lanthanum yttriate in C2/m; LDA; mean atomic volume: 14.1 Å³ per atom
(11-20) magnesium silicon nitride surface in R-3m, 8.5 Å film; PBEsol; ionisation energy: 4.65 eV
arsenic(III) selenide in C2/m, two-dimensional (2D) nanosheet, 1 layer; SCAN; computed direct band gap: 1.085 eV [lab value: bulk As2Se3 (phase not stated): smallest direct gap = 2.0 eV (single crystal, 300 K, optical absorption)]
NbMoS2Se2 in P3m1, neutral Se vacancy (next to 3 Mo), 24-atom cell, from the pure elements; PET-MAD-S 1.6 (machine-learned potential) (remark: doubtful: it includes the strain energy of another functional's geometry); formation energy E_f: 2.85 eV
Li3AlGa2S6 in C2, sheet, 1 layer; r2SCAN+D3(BJ)-ATM; formation energy: -1.06 eV/atom
Fe2CoNi in P4/mmm; PBE; N(E) within ~0.2 eV of E_F: 1.193 states/eV per atom; average Fermi velocity: 2.575 10⁵ m/s; spin polarization around the Fermi energy: -73.13 %; largest single-site spin moment (m_max): 2.816 μ_B
HfZr2CN2 in P3m1; PBEsol; C33: 458.7 GPa; C44: 197.7 GPa; Hill-averaged Poisson ratio: 0.227
Pb3Cd2Te5 in C2/m, substitutional In impurity at the Cd site, 25% In; PBEsol; computed HOMO-LUMO energy gap ΔE_HL: 0.000 eV
(11-20) Al2AsSb surface in R3m, 14.6 Å film; HSE06; ionisation energy: 5.33 eV
Si6CN7 in Pm, middle pair; PBE+D3 (remark: doubtful: it includes the strain energy of another functional's geometry); pair binding energy (negative = bound): -0.060 eV
MnAu2 in I4/mmm; PBE; total magnetic moment per atom: 1.32 μB/atom [lab value: saturation moment per atom = 1.16 μB (tetragonal, in a saturating field, field-induced ferromagnetic state, extrapolated to infinite field and 0 K, magnetization)]
MgCdSe2 in R3m, neutral Se-on-Mg antisite, 28-atom cell, from the pure elements; r2SCAN; formation energy E_f: 4.59 eV
MoSTe in R3m; r2SCAN+D3(BJ); computed direct band gap: 1.518 eV
SnHfO3 in R-3, two-dimensional (2D) nanosheet, 2 layers; r2SCAN+rVV10; electron affinity: 2.53 eV
(001) B1 sodium hydride surface, 21.6 Å film; PBEsol; electron affinity: 0.90 eV
(001) KNaTe surface in Pnma, 14.1 Å film; PBE; computed band gap: 1.80 eV
Mg2Cd2HgTe2Se3 in P1; PET-OMat-S+D3(BJ) (machine-learned potential); bulk modulus B_0: 44 GPa
Mo2S3Se in P3m1, neutral S vacancy (site 2 of 3), 24-atom cell, from the pure elements; SCAN (remark: doubtful: it includes the strain energy of another functional's geometry); formation energy E_f: 3.10 eV
3R-MoSSe in R3m, sheet, 2 layers; HSE06@PBE; computed band gap: 1.43 eV [lab value: MoSSe (Janus 1H monolayer, P3m1): optical gap = 1.75 eV (monolayer, 77 K, photoluminescence)]
(11-20) w-boron nitride surface, 7.7 Å film; r2SCAN; ionisation energy: 6.89 eV
ZrSnSe4 in P2/m, two-dimensional (2D) nanosheet, 2 layers; PBE+D3(BJ); WF: 5.82 eV
In3GaAl2N6 in P3m1, neutral N vacancy (site 2 of 6), 36-atom cell, from the pure elements; rev-vdW-DF2 (remark: doubtful: it includes the strain energy of another functional's geometry); formation energy E_f: 3.63 eV
zinc-blende GaP in F-43m, (110) surface, 7.8 Å film; LDA; ionisation energy: 5.55 eV [lab value: ionisation energy = 6.01 eV ((110) face)]
(11-20) GeSi3C3Sn surface in R3m, 8.4 Å film; r2SCAN; ionisation energy: 4.59 eV
(110) InSn surface in P4/mmm, 4.7 Å film; LDA (remark: doubtful: it includes the strain energy of another functional's geometry); γ_surf: 0.70 J m⁻²
KNiFeAs2 in I-4m2; MACE-MPA-0 (machine-learned potential); lowest Γ-point phonon frequency excluding acoustic modes (imaginary reported as negative): 98.62 1/cm
GeSi3O8 in Cmmm, neutral O vacancy (site 3 of 3), 24-atom cell, from the pure elements; PBE; formation energy E_f: 6.14 eV
SnPtSe4 in P2/m, two-dimensional (2D) nanosheet, 2 layers; rev-vdW-DF2; computed direct band gap: 0.966 eV
hexagonal close-packed lanthanum metal; r2SCAN; N(E) within ~0.2 eV of E_F: 1.888 states/eV per atom; average Fermi velocity: 3.557 10⁵ m/s
Hf6O in P-31c, neutral O interstitial, 42-atom cell, Hf-rich; PBEsol; formation energy E_f: 0.65 eV
(001) Ta2CrSi6 surface in C222, 19.4 Å film; PBEsol (remark: doubtful); average nearest-neighbor distance ⟨d_NN⟩: 2.492 Å; distance between the top and bottom atomic planes of the slab: 17.17 Å; shortest interatomic distance: 2.433 Å
Ga2AlAs3 in Pm; RPBE; computed widest DOS gap near the Fermi level E_F: 0.841 eV; computed HOMO-LUMO energy gap ΔE_HL: 0.841 eV